MgLa₂Zn₃In₄ (space group C222) / r²SCAN / a-axis lattice constant 6.357 angstrom / unit cell dimension b 6.369 angstrom / cell length c 11.67 angstrom
BaMg₈Al₄ (space group I4/mmm), Ca(Mg) (10-fold site), site fraction 1/32 / r²SCAN / a-axis lattice constant 10.11 angstrom / cell length c 5.793 angstrom / doped-site bond distance d_avg, averaged over the 10 nearest neighbours 3.183 angstrom / relative variation of the volume per atom 1.484 %
RbBe₂F₅ (space group C2) / HSE06 / a-axis lattice constant 8.204 angstrom / unit cell dimension b 4.602 angstrom / β angle of the conventional unit cell 93.19 deg
Pb₂SeTe (space group I4₁/amd) / HSE06 / a-axis lattice constant 6.366 angstrom / cell length c 12.67 angstrom / theoretical density 8.032 g/cc / average nearest-neighbor distance 3.083 angstrom / separation of the closest pair of atoms 3.049 angstrom
Zr8N2O3 (space group C2/m), Bi substituting for Zr (next to 1 N and 3 O), 1 in 16 / r²SCAN / a-axis lattice constant 10.57 angstrom / unit cell dimension b 6.476 angstrom / cell length c 5.762 angstrom / doped-site bond distance d_avg, averaged over the 4 nearest neighbours 2.727 angstrom / relative variation of the volume per atom 2.075 %
In₆GaAs₇ (space group Cm), Sn(In) (site 6 of 6), site fraction 1/18 / r²SCAN / a-axis lattice constant 7.434 angstrom / unit cell dimension b 4.298 angstrom / cell length c 24.57 angstrom / doped-site bond distance d_avg, averaged over the 4 nearest neighbours 2.656 angstrom / relative variation of the volume per atom 0.770 %
LaAg₃Zn₂ (space group P6/mmm) / r²SCAN / a-axis lattice constant 5.677 angstrom / cell length c 4.291 angstrom
TaWRu6 (space group P4/mmm) / r²SCAN / a-axis lattice constant 3.851 angstrom / cell length c 7.712 angstrom
RbCdIrCl₆ (space group P312) / r²SCAN / a-axis lattice constant 6.532 angstrom / cell length c 7.291 angstrom
W₂CoPt₄Cu (space group Pmmm), Au(Cu), site fraction 1/4 / r²SCAN / a-axis lattice constant 3.857 angstrom / unit cell dimension b 3.863 angstrom / cell length c 7.841 angstrom / doped-site bond distance d_avg, averaged over the 12 nearest neighbours 2.810 angstrom / relative variation of the volume per atom 1.224 %
ScHfTe₄ (space group P2/m), Zr(Hf), site fraction 1/4 / r2SCAN+D3(BJ) / a-axis lattice constant 6.638 angstrom / unit cell dimension b 3.974 angstrom / cell length c 6.899 angstrom / doped-site bond distance d_avg, averaged over the 6 nearest neighbours 2.891 angstrom / relative variation of the volume per atom 0.067 %
CaAg₂ (space group Imma) / r²SCAN / a-axis lattice constant 4.660 angstrom / unit cell dimension b 7.297 angstrom / cell length c 8.136 angstrom [measured: a = 4.68, b = 7.26, c = 8.14 Å (diffraction, on the paper's own axes)]
L12 Ni3Sn (space group Pm-3m), Al substituting for Sn, 1 in 8 / r²SCAN / a-axis lattice constant 3.672 angstrom / doped-site bond distance d_avg, averaged over the 12 nearest neighbours 2.539 angstrom / relative variation of the volume per atom -1.554 %
In₃AlAs₂Sb₂ (space group P3m1) / r²SCAN / a-axis lattice constant 4.391 angstrom / cell length c 14.52 angstrom
V₅Mo (space group P3̄m1), Nb(V) (site 1 of 3), site fraction 1/30 / r²SCAN / a-axis lattice constant 4.260 angstrom / cell length c 5.253 angstrom / doped-site bond distance d_avg, averaged over the 8 nearest neighbours 2.650 angstrom / relative variation of the volume per atom 1.006 %
LiHg₂TlS₄ (space group I4̄2m) / r²SCAN / a-axis lattice constant 5.845 angstrom / cell length c 11.66 angstrom
ScPdSi (space group P31m) / r²SCAN / a-axis lattice constant 6.571 angstrom / cell length c 3.934 angstrom
BaCe₂ZnS₅ (space group I4/mcm) / PBEsol / a-axis lattice constant 7.717 angstrom / cell length c 13.50 angstrom [measured: a = 7.91, c = 13.658 Å (tetragonal)]
Rh₂PtAl (space group I4̄m2) / r²SCAN / a-axis lattice constant 3.861 angstrom / cell length c 7.547 angstrom
HfCl2Br2 (space group P2/c), Se substituting for Br, 1 in 12 / r2SCAN+D3(BJ) / a-axis lattice constant 6.345 angstrom / unit cell dimension b 7.989 angstrom / cell length c 6.202 angstrom / d_avg (doped site to nearest atom) 2.496 angstrom / relative variation of the volume per atom 0.099 %
TlTaF₆ (space group R3̄m) / r²SCAN / a-axis lattice constant 7.726 angstrom / cell length c 7.763 angstrom
HgZn₃S₄ (space group P4̄3m), Cl(S), Cl doping level: 12.5% / r²SCAN / a-axis lattice constant 5.592 angstrom / doped-site bond distance d_avg, averaged over the 4 nearest neighbours 2.604 angstrom / relative variation of the volume per atom 3.910 %
CsKAs₂P (space group Fmmm), Ge(As), site fraction 1/12 / r²SCAN / a-axis lattice constant 8.709 angstrom / unit cell dimension b 9.885 angstrom / cell length c 16.39 angstrom / doped-site bond distance d_avg, averaged over the 2 nearest neighbours 2.343 angstrom / relative variation of the volume per atom 0.651 %
ZnSiO₃ (space group Ibam), Co(Si), site fraction 1/8 / PBEsol / a-axis lattice constant 9.375 angstrom / unit cell dimension b 10.94 angstrom / cell length c 5.514 angstrom / doped-site bond distance d_avg, averaged over the 4 nearest neighbours 1.780 angstrom / relative variation of the volume per atom 0.937 %
Ag₅Au₃Sn (space group Imm2) / r²SCAN (remark: doubtful: the k-mesh, or the interpolation on it, may be too coarse) / a-axis lattice constant 4.086 angstrom / unit cell dimension b 8.929 angstrom / cell length c 8.881 angstrom
B-Nb2O5 (space group C2/c), Ga substituting for Nb, 1 in 8 / HSE06 / a-axis lattice constant 12.71 angstrom / unit cell dimension b 4.905 angstrom / cell length c 5.573 angstrom / doped-site bond distance d_avg, averaged over the 6 nearest neighbours 1.979 angstrom / relative variation of the volume per atom 0.206 %
Ti₅C₄O (space group Immm) / r²SCAN / a-axis lattice constant 3.056 angstrom / unit cell dimension b 4.304 angstrom / cell length c 15.30 angstrom / theoretical density 5.007 g/cc / average nearest-neighbor distance 2.114 angstrom / separation of the closest pair of atoms 2.065 angstrom
La₂NiCuSi₄ (space group C2), Al(Si) (site 4 of 4), site fraction 1/16 / r²SCAN / a-axis lattice constant 4.247 angstrom / unit cell dimension b 16.86 angstrom / cell length c 4.115 angstrom / doped-site bond distance d_avg, averaged over the 4 nearest neighbours 2.460 angstrom / relative variation of the volume per atom 0.467 %
CdIn₇P₄As₃Sb (space group P1), two solute atoms far from each other / r²SCAN / a-axis lattice constant 8.469 angstrom / unit cell dimension b 8.554 angstrom / cell length c 14.34 angstrom / minimum distance between the two cadmium atoms 5.746 angstrom
La2LuScO6 (space group P-6m2), Ti substituting for Lu, 1 in 4 / r²SCAN / a-axis lattice constant 3.773 angstrom / cell length c 12.46 angstrom / doped-site bond distance d_avg, averaged over the 5 nearest neighbours 1.943 angstrom / relative variation of the volume per atom -1.590 %
Zr₅FeSb₃ (space group P6₃/mcm) / PBEsol / a-axis lattice constant 8.549 angstrom / cell length c 5.718 angstrom
ScAlO₃ perovskite (space group Pnma), As(Sc), site fraction 1/8 / PBEsol / a-axis lattice constant 5.249 angstrom / unit cell dimension b 7.213 angstrom / cell length c 4.922 angstrom / doped-site bond distance d_avg, averaged over the 8 nearest neighbours 2.367 angstrom / relative variation of the volume per atom 0.691 %